{"compound": "RuNiSn8", "space_group": "I-4c2", "method": "rev-vdW-DF2", "volume [Å³/atom]": 23.1}
{"compound": "Mg₄ZnO₅", "space_group": "I4/m", "method": "PBE+D3(BJ)", "volume [Å³/atom]": 9.7}
{"compound": "sodalite-type MgO", "measured": "MgO (Fm-3m): volume 9.34 Å³/atom (diffraction)", "method": "LDA", "volume [Å³/atom]": 14.3}
{"compound": "ZrGe₃O₈", "space_group": "C222", "system": "(100)-plane biaxial strain: -2%", "method": "GGA-PBE", "volume [Å³/atom]": 11.9}
{"compound": "MgZnO2", "space_group": "R-3m", "system": "-0.5% biaxial strain in the (0001) plane", "method": "MACE-MPA-0 (machine-learned potential)", "volume [Å³/atom]": 9.8}
{"compound": "RuPdIrSi₆", "space_group": "P3m1", "method": "MACE-MPA-0 (machine-learned potential)", "volume [Å³/atom]": 15.8}
{"compound": "ZrTi₂VSi₈", "space_group": "Pmm2", "method": "MACE-MPA-0 (machine-learned potential)", "volume [Å³/atom]": 14.5}
{"compound": "Y₂CoAl₈", "space_group": "P4/mmm", "system": "at p = 10 GPa", "method": "rSCAN", "volume [Å³/atom]": 16.2}
{"compound": "HgCdTe2", "space_group": "P63mc", "method": "Stillinger-Weber (force field)", "volume [Å³/atom]": 33.8}
{"compound": "NiAs-type PtSb", "space_group": "P6₃/mmc", "system": "(0001)-plane biaxial strain: -1%", "measured": "unstrained PtSb (P63/mmc): volume 20.10 Å³/atom (diffraction)", "method": "PET-OMAD-S (machine-learned potential)", "volume [Å³/atom]": 20.4}
{"compound": "TaTiW2", "space_group": "Pmmm", "method": "SCAN", "volume [Å³/atom]": 16.1}
{"compound": "SrAu₂", "space_group": "P6/mmm", "system": "(0001)-plane biaxial strain: -1.5%", "measured": "unstrained SrAu2 (Imma): volume 24.15 Å³/atom (diffraction)", "method": "GGA-PBE", "volume [Å³/atom]": 26.0}
{"compound": "Mg₄SeTe₃", "space_group": "P-4m2", "method": "GGA-PBEsol", "volume [Å³/atom]": 31.4}
{"compound": "ScNi₂In", "space_group": "Fm-3m", "method": "GGA-PBE", "volume [Å³/atom]": 15.5}
{"compound": "SrCaO₂", "space_group": "P4/mmm", "method": "PET-OMat-S (machine-learned potential)", "volume [Å³/atom]": 16.0}
{"compound": "MgZn", "space_group": "P-6m2", "system": "(0001)-plane biaxial strain: -0.75%", "method": "r²SCAN", "volume [Å³/atom]": 17.7}
{"compound": "Ti₄CN₃", "space_group": "Pm-3m", "system": "at p = 7.5 GPa", "method": "r²SCAN", "volume [Å³/atom]": 9.4}
{"compound": "Sr2ScNbO6", "space_group": "Amm2", "system": "+1.5% biaxial strain in the (010) plane", "method": "GGA-PBEsol", "volume [Å³/atom]": 13.5}
{"compound": "Ge4Si", "space_group": "Imma", "system": "-3% biaxial strain in the (010) plane", "method": "GFN1-xTB (tight binding)", "volume [Å³/atom]": 23.1}
{"compound": "MnFe₇", "space_group": "P2/m", "system": "(001)-plane biaxial strain: +2%", "method": "MEAM (force field)", "volume [Å³/atom]": 12.1}
{"compound": "zinc-blende CuO", "measured": "CuO (C2/c): volume 10.13 Å³/atom (diffraction)", "method": "GGA-PBE", "volume [Å³/atom]": 11.8}
{"compound": "Ge₃C", "space_group": "P3m1", "method": "r²SCAN", "volume [Å³/atom]": 17.1}
{"compound": "PdCoOSe", "space_group": "R3m", "method": "GGA-PBEsol", "volume [Å³/atom]": 13.7}
{"compound": "γ''-NbNi₃", "space_group": "I4/mmm", "measured": "volume 12.14 Å³/atom (diffraction)", "method": "PET-MAD-S 1.6 (machine-learned potential)", "volume [Å³/atom]": 12.0}
{"compound": "CoNi₂Si₆", "space_group": "P-3m1", "system": "uniaxial strain ε = -1.2% along [0001]", "method": "GGA-PBEsol", "volume [Å³/atom]": 12.6}
{"compound": "Mg₂Cd₄Se₃Te₃", "space_group": "P3m1", "system": "uniaxial strain ε = -2.4% along [11-20]", "method": "MACE-MPA-0+D3(BJ) (machine-learned potential)", "volume [Å³/atom]": 30.9}
{"compound": "zircon-type TmVO₄", "system": "uniaxial strain ε = -2% along [110]", "measured": "unstrained TmVO4 (I41/amd): volume 12.66 Å³/atom (diffraction)", "method": "GGA-PBE", "volume [Å³/atom]": 13.4}
{"compound": "Pb₃Mo₂O₇", "space_group": "I4/mmm", "method": "GGA-PBE", "volume [Å³/atom]": 14.2}
{"compound": "Y6ScInN8", "space_group": "C2/m", "method": "PET-MAD-S 1.6 (machine-learned potential)", "volume [Å³/atom]": 14.0}
{"compound": "Ni₅Al₃", "space_group": "Cmmm", "method": "GGA-PBE", "volume [Å³/atom]": 11.7}
{"compound": "Mg₂H₂GeO₅", "space_group": "Imm2", "method": "MACE-MPA-0 (machine-learned potential)", "volume [Å³/atom]": 12.8}
{"compound": "Zr5C2N3", "space_group": "R-3m", "system": "+1.2% biaxial strain in the (0001) plane", "method": "SevenNet-l3i5 (machine-learned potential)", "volume [Å³/atom]": 12.8}